r2SCAN meta-GGA gives BaIr$_{2}$Si$_{2}$ (space group I4/mmm) a formation enthalpy of -0.90 eV atom⁻¹.

r²SCAN+rVV10 gives the (031) face of HfTi$_{3}$N$_{2}$ (space group Amm2) a surface formation energy of 2.54 J m⁻².

r²SCAN+rVV10 gives Mg$_{10}$Sb$_{2}$Te$_{7}$ (space group R$\bar{3}$m) a formation enthalpy of -0.84 eV atom⁻¹.

r2SCAN meta-GGA gives Li$_{4}$MgN$_{2}$ (space group P6$_{3}$mc) a crystallographic density D$_{x}$ of 2.06 g/cc, an energy relative to competing phases of 19 meV per atom and a crystal binding energy relative to isolated atoms of 3.08 eV atom⁻¹.

HSE06 hybrid DFT gives ZnGa$_{2}$GeP$_{4}$ (space group I$\bar{4}$2m) a calculated smallest valence-to-conduction band separation at the same k-point of 2.16 eV and a calculated fundamental gap including spin–orbit effects of 2.03 eV.

HSE06 hybrid DFT gives copper tantalum telluride (space group P3m1) a calculated energy gap of 0.00 eV.

r2SCAN meta-GGA gives the (130) face of V$_{3}$CS (space group Cmcm) a surface formation energy of 1.11 J m⁻².

r2SCAN meta-GGA gives W$_{14}$O$_{41}$(O$_{2}$) (space group P$\bar{1}$) a net magnetic moment μ of 0.00 μB/atom.

r2SCAN meta-GGA predicts that MoNiPt (space group Pmmn) has a crystallographic density D$_{x}$ of 14.12 g/cc, a crystal binding energy relative to isolated atoms of 5.52 eV atom⁻¹ and a N(E$_{F}$) of 0.64 per eV per atom.

r²SCAN+rVV10 predicts that Al3SbTe6 (space group P-31c) has a calculated energy gap of 1.98 eV.

r²SCAN+U predicts that FeAuO$_{3}$ (space group Pnma) has a formation enthalpy of -0.94 eV atom⁻¹.

r2SCAN meta-GGA predicts that MgCd$_{2}$ZnSe$_{4}$ (space group I$\bar{4}$) has a high-frequency dielectric constant ε$_{∞}$ (r2SCAN) of 5.78.

r2SCAN meta-GGA predicts that Lu$_{2}$BeSiO$_{6}$ (space group P2$_{1}$/c) has a volume per atom of 9.2 Å3/atom.

r2SCAN meta-GGA gives Ba$_{3}$YIn$_{2}$O$_{4}$ (space group P2$_{1}$/m) a net magnetic moment μ of 0.00 μB/atom.

r²SCAN+U predicts that Tl$_{3}$Mo$_{4}$O$_{12}$ (space group R$\bar{3}$) has a mean surface energy of the equilibrium morphology of 0.25 J m⁻², a proportion of the equilibrium particle surface occupied by the dominant facet type of 79 %, a Wulff shape flatness of 1, an elongation of the equilibrium crystal habit of 3.32 and a nanoparticle formation energy (size 5 nm) of -1.722 eV atom⁻¹.

r2SCAN meta-GGA gives Mn$_{2}$Si (space group P6$_{3}$/mmc) a net magnetic moment μ of 2.01 μB/atom.

r2SCAN meta-GGA gives neodymium dititanate pyrochlore a volume per atom of 12.5 Å3/atom. Measurements on Nd2Ti2O7 (P21) find a volume of 12.25 Å³/atom (diffraction).

HSE06 hybrid DFT gives NiAl6TiO12 (space group P-1) a calculated energy gap of 4.18 eV.

r²SCAN+rVV10 predicts that K$_{2}$Ba$_{3}$Hf$_{2}$O$_{5}$ClF$_{5}$ (space group P4/nmm) has a crystallographic density D$_{x}$ of 5.72 g/cc, an energy relative to competing phases of 46 meV per atom and a crystal binding energy relative to isolated atoms of 5.95 eV atom⁻¹.

r2SCAN meta-GGA gives C49 TiSi2 (space group Cmcm) a bulk modulus of 135 GPa. When TiSi2 (Fddd) is measured, the bulk modulus is 148.9 GPa (single crystal, Hill average of Nakamura's measured elastic constants).

r2SCAN meta-GGA predicts that Mn$_{3}$Pt$_{4}$Al (space group I4/mmm) has a net magnetic moment μ of 0.00 μB/atom.

r2SCAN meta-GGA predicts that the (0001) surface of Ni3InGa2 (space group P6/mmm) (another cut, no spin) has a surface formation energy of 1.26 J m⁻².

r2SCAN meta-GGA predicts that SmRuGe (space group Pnma) (remark: 4f moments left out) has a net magnetic moment μ of 0.00 μB/atom.

r2SCAN meta-GGA predicts that WMo$_{2}$B$_{2}$ (space group Pmmn) has a formation enthalpy of -0.40 eV atom⁻¹.

r²SCAN+rVV10 predicts that the (110) face of B$_{4}$As$_{3}$P (space group Pmn2$_{1}$) has a surface formation energy of 1.55 J m⁻².

r²SCAN+rVV10 predicts that the (11$\bar{2}$) face of GdBi$_{17}$Te$_{17}$Se$_{18}$S (space group P1) (remark: perhaps lowered by a distortion) has a surface formation energy of 0.33 J m⁻².

r2SCAN meta-GGA gives the (31$\bar{1}$) face of Hf$_{2}$Zr$_{3}$TaC$_{3}$N$_{3}$ (space group P2/m) a WF of 2.72 eV.

r2SCAN meta-GGA gives the (010) face of Na$_{7}$EuBe$_{8}$SiO$_{4}$(AsO$_{4}$)$_{7}$ (space group P1) a surface formation energy of 0.72 J m⁻².

r²SCAN, from the Fermi surface gives β1-Cu$_{3}$Al (space group Fm$\bar{3}$m) a mean plasma frequency of 9.25 eV.

r2SCAN meta-GGA gives Hf$_{9}$C$_{6}$Sb$_{2}$ (space group C2/m) a net magnetic moment μ of 0.09 μB/atom.

r2SCAN meta-GGA gives a neutral O vacancy (VO) in Tl$_{7}$HgRu$_{8}$O$_{28}$ (space group R$\bar{3}$m) (O-rich growth conditions) a defect formation energy of 0.20 eV.

r2SCAN meta-GGA gives Bi$_{2}$P$_{3}$N$_{7}$ (space group P$\bar{4}$2$_{1}$m) a bulk modulus of 139 GPa.